DFT results

According to GGA-PBEsol, TaMo₂ intermetallic in P3̄m1, #164 (keeping the WMo₂ lattice) has a mean density of states in a window of roughly ±0.2 eV centred on EF of 0.494 states/eV per atom, a Fermi-surface average of vF of 7.662 10⁵ m/s, an intraband plasma frequency ωp (isotropic average) of 8.024 eV, an ab-plane unscreened plasma frequency of 7.889 eV, a Drude plasma frequency for light polarized along c of 8.286 eV and a (ρλ)_avg over directions of 7.077 10⁻¹⁶ Ω m².

At the GGA-PBEsol level, Ti₂InC MAX phase (+2% equibiaxial strain in (0001)) shows a mean density of states in a window of roughly ±0.2 eV centred on EF of 0.311 states/eV per atom, a strain energy of 12.24 meV per atom and an average in-plane stress (σxx + σyy)/2 (tensile > 0) of 6.460 GPa.

At the GGA-PBEsol level, iridium (Ir) (+3.6% shear, axes [001] and [110]) shows a mean density of states in a window of roughly ±0.2 eV centred on EF of 0.901 states/eV per atom, a Fermi-surface average of vF of 7.909 10⁵ m/s, an intraband plasma frequency ωp (isotropic average) of 10.77 eV, a (ρλ)_avg over directions of 3.655 10⁻¹⁶ Ω m², a strain energy of 16.60 meV per atom and a τ_shear of 10.55 GPa. Experiment gives Ir (Fm-3m) a product of resistivity and mean free path of 3.8 10⁻¹⁶ Ω m² (film, 295 K, by Fuchs' model, Fuchs-Sondheimer fit of resistivity against thickness).

At the SCAN level, MgAu intermetallic in P4/nmm, #129 (keeping the TiAu lattice) shows a mean density of states in a window of roughly ±0.2 eV centred on EF of 0.294 states/eV per atom and a Fermi-surface average of vF of 10.02 10⁵ m/s.

At the GGA-PBEsol level, lutetium (Lu) in P6₃/mmc, #194 (uniaxially strained by +2% along [0001], zero transverse strain) shows a mean density of states in a window of roughly ±0.2 eV centred on EF of 1.680 states/eV per atom, a Fermi-surface average of vF of 3.127 10⁵ m/s, an intraband plasma frequency ωp (isotropic average) of 4.262 eV, an ab-plane unscreened plasma frequency of 3.616 eV, a Drude plasma frequency for light polarized along c of 5.324 eV and a (ρλ)_avg over directions of 9.460 10⁻¹⁶ Ω m².

At the DFT-LDA level, β-tin (pressurized to 3 GPa) shows a mean density of states in a window of roughly ±0.2 eV centred on EF of 0.435 states/eV per atom, a Fermi-surface average of vF of 13.52 10⁵ m/s, an intraband plasma frequency ωp (isotropic average) of 9.495 eV, an ab-plane unscreened plasma frequency of 9.754 eV, a Drude plasma frequency for light polarized along c of 8.954 eV and a (ρλ)_avg over directions of 8.019 10⁻¹⁶ Ω m².

According to DFT-LDA, beta-cobalt aluminide (+1.6% equibiaxial strain in (001)) has a mean density of states in a window of roughly ±0.2 eV centred on EF of 0.470 states/eV per atom, a Fermi-surface average of vF of 3.121 10⁵ m/s, an intraband plasma frequency ωp (isotropic average) of 4.080 eV, an ab-plane unscreened plasma frequency of 4.153 eV, a Drude plasma frequency for light polarized along c of 3.928 eV and a (ρλ)_avg over directions of 15.98 10⁻¹⁶ Ω m².

According to GGA-PBE, 1T-LiTiS2 in P-3m1 has a mean density of states in a window of roughly ±0.2 eV centred on EF of 0.492 states/eV per atom and a Fermi-surface average of vF of 3.848 10⁵ m/s.